DD-r2SCANH with spin-orbit coupling gives BiZn7O3F13 [P-1] a DD-r²SCANH direct–fundamental gap difference Eg,dir − Eg of 0.03 eV.

r²SCAN predicts that Al3GeP2 [I-4m2] has a density of 2.77 g/cm3, an energy of cohesion of 3.98 eV atom⁻¹ and a N(EF) of 0.125 per eV per atom.

r²SCAN predicts that SrTiO2F [Pnma, #62] has a net spin moment of 0.00 μB/atom.

r²SCAN gives rhodium arsenide (Rh2As) [Fm-3m, #225] a room-temperature resistivity of 4.5 μΩ-cm.

an estimate of Ce³⁺'s light (PBEsol ΔSCF and a learned potential's force constants) predicts that BaSrLaAlO5 [Pbcm] has a predicted Stokes shift ΔS of the Ce³⁺ activator of 0.27 eV and an estimated spectral width of each of the two luminescence bands of trivalent cerium at room temperature of 214 meV.

r²SCAN predicts that platinum titanium nitride (Pt2Ti13N12) [I4/mmm, #139] has a cell volume per atom of 10.5 Å3/atom.

PBEsol against the same mixture relaxed again gives NaCe2Y5Th2N10 [P3m1, #156] (compare: mixture) a ΔE vs. competing-phase mixture (PBEsol) of 63 meV/atom.

r2SCAN+U predicts that zinc cobalt tantalum oxide (Zn2CoTa2O8) [C2/c, #15] has a density of 7.73 g/cm3 and an energy relative to the most stable decomposition products of 12 meV/atom.

DD-r2SCANH with spin-orbit coupling gives Ac2O2Te [P-3m1, #164] a DD-r²SCANH direct–fundamental gap difference Eg,dir − Eg of 0.12 eV.

r2SCAN+rVV10 gives TlGa2(BO3)3 [P-62c, #190] a density of 6.07 g/cm3, an energy relative to the most stable decomposition products of 28 meV/atom and an energy of cohesion of 5.66 eV atom⁻¹.

r²SCAN predicts that a BeAl2Si2O8(100) slab [I41/acd, #142] has a specific surface energy of 1.70 J/m^2.

r2SCAN+rVV10 predicts that Ge3Mo2O12 [C2/c] has a net spin moment of 0.00 μB/atom.

r²SCAN predicts that a Ti3N2S(10-10) slab [P63/mmc, #194] has a vacuum work function of 3.49 eV.

r²SCAN predicts that calcium cadmium hafnium oxide (CaCdHf2O6) [R3, #146] has a modulus of elasticity in shear of 82 GPa and a Young's modulus E of 214 GPa.

r²SCAN predicts that barium tantalum oxide (Ba2Ta2O7) [Fd-3m, #227] has a net spin moment of 0.00 μB/atom.

derived from HSE06, and from the study of doping limits (r2SCAN+rVV10, against HSE06's band edges) gives β-gallium(III) selenide an energy difference between the n-type and p-type doping limits of 2.14 eV.

r2SCAN+rVV10 gives an intermetallic CsPtGa4Sn2(110) slab [P4/mmm, #123] a specific surface energy of 0.54 J/m^2.

r²SCAN gives intermetallic TmPt4 [Imma, #74] a cell volume per atom of 16.7 Å3/atom.

r2SCAN0 gives calcite-type gallium borate [R-3c, #167] a formation energy per atom of -2.41 eV atom⁻¹.

GGA-PBEsol predicts that TaMo4C5 [P63/mmc] has a formation energy per atom of -0.27 eV atom⁻¹.

r²SCAN predicts that intermetallic Ni23Pt19 [Cmmm, #65] has a density of 15.50 g/cm3, an energy relative to the most stable decomposition products of 40 meV/atom, an energy of cohesion of 5.20 eV atom⁻¹ and a N(EF) of 1.05 per eV per atom.

r²SCAN gives the (10-10) facet of scandium cobalt silicide (Sc2Co3Si) [P63/mmc, #194] a vacuum work function of 3.54 eV.

r2SCAN+rVV10 predicts that ZnAuF7 [Pmma] has a net spin moment of 0.00 μB/atom.

r²SCAN gives Pr2Ti3O8Cl2 [Pbcn, #60] (remark: 4f moments left out) a net spin moment of 0.00 μB/atom.

r²SCAN predicts that potassium sodium molybdenum carbide (K7Na8MoC16) [Pm, #6] (remark: the magnetic order is undecided) has a maximum local magnetic moment of 0.46 μB, a magnetization of 0.02 T and a lowest energy among non-FM spin configurations, referenced to FM of -1 meV per magnetic atom.

r²SCAN gives Rb5NaAl3O3(BO3)3 [P1] a density of 3.30 g/cm3, an energy relative to the most stable decomposition products of 62 meV/atom and an energy of cohesion of 5.39 eV atom⁻¹.

HSE gives MgHfO3 (magnesium hafnate) [R-3, #148] a computed lowest direct bandgap of 6.80 eV and a density of 7.25 g/cm3.

OFR2 predicts that platinum gallium aluminum germanide (Pt4Ga2AlGe) [Pmn21, #31] has a density of 13.21 g/cm3 and a N(EF) of 0.29 per eV per atom.

r²SCAN predicts that the H interstitial in intermetallic K3Au2In5 [Ibam, #72] has a change in total magnetic moment of the cell on adding one H atom of 0.00 μB.

r²SCAN predicts that LiAlGe2P4 [I-4, #82] has a formation energy per atom of -0.36 eV atom⁻¹.

r2SCAN+U gives manganese molybdenum oxide (Mn3MoO6) [R-3, #148] a cell volume per atom of 11.8 Å3/atom.

r²SCAN gives ThFe2SiC [Cmcm] a maximum local magnetic moment of 2.26 μB, a magnetization of 0.00 T, an unsigned degree of spin polarisation at EF of 0.00 % and a lowest energy among non-FM spin configurations, referenced to FM of -151 meV per magnetic atom.